{"formula": "Cu8Cs3Se6", "sg": "C2/m", "case": "(001)-plane biaxial strain: -0.5%", "xc": "PET-OMat-S (machine-learned potential)", "elastic strain energy [meV atom⁻¹]": 0.292, "average in-plane stress (tensile positive) [GPa]": -0.404}
{"formula": "B2 VRu", "sg": "Pm-3m", "case": "-2% biaxial strain in the (001) plane", "xc": "SevenNet-l3i5 (machine-learned potential)", "lowest optical phonon frequency at Γ (imaginary shown as negative) [cm^-1]": 58.37}
{"formula": "Sn2Ag3Li3", "sg": "Pmm2", "case": "(001)-plane biaxial strain: -4.5%", "xc": "SevenNet-0 (machine-learned potential)", "elastic strain energy [meV atom⁻¹]": 14.42, "average in-plane stress (tensile positive) [GPa]": -2.910}
{"formula": "Au2Mn", "sg": "I4/mmm", "case": "same cell size and shape as BeAu2", "xc": "DFT-LDA", "N(E) within ~0.2 eV of E_F [states/eV per atom]": 0.606, "average electron speed at the Fermi level [10⁵ m/s]": 5.212, "spin polarisation near the Fermi level [%]": -46.21, "maximum spin magnetic moment on a single atom [Bohr magnetons]": 3.215, "measured": "unstrained Au2Mn (tetragonal, I4/mmm): ordered moment = 3.04 μB (for Mn, 290 K)"}
{"formula": "ordered Ga0.5Al0.5As", "sg": "Cm", "case": "under uniaxial strain of +1.6% in the [100] direction", "xc": "HSE06@PBE", "theoretical bandgap [eV]": 1.76}
{"formula": "CdSiN2", "sg": "P-6m2", "xc": "optB86b-vdW", "average volume per atom [Å^3/atom]": 14.6}
{"formula": "ZrNbCSi", "sg": "R3m", "xc": "GGA-PBEsol", "N(E) within ~0.2 eV of E_F [states/eV per atom]": 0.705, "average electron speed at the Fermi level [10⁵ m/s]": 3.411}
{"formula": "SiGeSeS3", "sg": "P1", "xc": "GGA-PBE", "remark": "doubtful", "hole effective mass (harmonic mean over directions) [mₑ]": 1.333}
{"formula": "Ni3Rb2GeF12", "sg": "R-3m", "xc": "PBE+U", "average volume per atom [Å^3/atom]": 15.5}
{"formula": "η-Co6Mo6C", "xc": "GGA-PBE", "average volume per atom [Å^3/atom]": 12.3}
{"formula": "Co3Pt2Mn2", "sg": "I4/mmm", "xc": "GGA-PBE", "theoretical bandgap [eV]": 0.00}
{"formula": "Cd4BeSe2Te3", "sg": "Cm", "case": "under uniaxial strain of +2% in the [001] direction", "xc": "r²SCAN", "a-axis length [Å]": 22.61, "lattice constant b [Å]": 4.335, "c-axis length [Å]": 6.357, "D_calc [g/cm3]": 5.545, "⟨d_NN⟩ [Å]": 2.577, "shortest bond length from Cd to its first coordination sphere [Å]": 2.666}
{"formula": "MoWSe2Te2", "case": "two-dimensional (2D) nanosheet", "xc": "HSE03", "remark": "doubtful", "conduction band minimum below the vacuum level [eV]": 4.55}
{"formula": "AgNbO2S", "sg": "Ima2", "xc": "GGA-PBE", "average volume per atom [Å^3/atom]": 16.5}
{"formula": "Pb4Sn2Ta2O13", "sg": "Imm2", "xc": "MACE-MPA-0 (machine-learned potential)", "average volume per atom [Å^3/atom]": 14.8}
{"formula": "Si3Ge2Sn", "sg": "P3m1", "case": "+1% biaxial strain in the (0001) plane", "xc": "PET-MAD-S 1.6 (machine-learned potential)", "lowest optical phonon frequency at Γ (imaginary shown as negative) [cm^-1]": 58.71}
{"formula": "PbOsPAs", "sg": "P3m1", "xc": "PET-OMAD-S (machine-learned potential)", "E_f [eV per atom]": 0.25}
{"formula": "PbCrO4", "sg": "Cmmm", "case": "(001)-plane biaxial strain: +0.5%", "xc": "SevenNet-l3i5 (machine-learned potential)", "elastic strain energy [meV atom⁻¹]": 0.279, "average in-plane stress (tensile positive) [GPa]": 0.751}
{"formula": "WNbTaC3", "sg": "P-62c", "xc": "RPBE", "remark": "doubtful: it includes the strain energy of another functional's geometry", "E_f [eV per atom]": -0.05}
{"formula": "Ba2NiWSe6", "sg": "Fm-3m", "xc": "GGA-PBEsol", "average volume per atom [Å^3/atom]": 23.9}
{"formula": "AgIr", "sg": "P-6m2", "xc": "revPBE", "N(E) within ~0.2 eV of E_F [states/eV per atom]": 1.202}
{"formula": "tetragonal PdBi2", "case": "under uniaxial strain of -2.4% in the [110] direction", "xc": "DFT-LDA", "average volume per atom [Å^3/atom]": 23.8, "measured": "unstrained PdBi2 (I4/mmm): volume = 24.46 Å³/atom (diffraction)"}
{"formula": "Zr2SrPbO6", "sg": "Fm-3m", "xc": "DFT-LDA", "remark": "doubtful", "hole effective mass (harmonic mean over directions) [mₑ]": 1.443}
{"formula": "PbHfSr2O6", "sg": "Fm-3m", "xc": "GW (G0W0@PBE)", "theoretical E_g (direct) [eV]": 3.326}